DFT results

HSE06 gives gallium(II) sulfide (#166) a theoretical widest gap near the Fermi level of 2.415 eV and a theoretical gap between filled and empty levels of 2.415 eV. Experimentally, GaS (3-layer polytype, R-3m) has a band gap of 2.55 eV (film, room-temperature photoluminescence).

r2SCAN+D4+SOC predicts that barium copper sulfur fluoride (#129) (remark: doubtful: it includes the strain energy of another functional's geometry) has a formation energy of -2.32 eV/atom.

r2SCAN predicts that Co(Rh) in Cr2Rh (#227) (1 of 8 replaced) has a lattice constant a of 6.608 Å, a mean distance from the doped site to its 16 nearest neighbours of 2.750 Å and a change in volume per atom of -0.843 %.

r2SCAN predicts that Rh(Co) in LaCoAl (#57) (1 of 8 replaced) has a density of states within about 0.4 eV of the Fermi level of 0.685 states/eV per atom.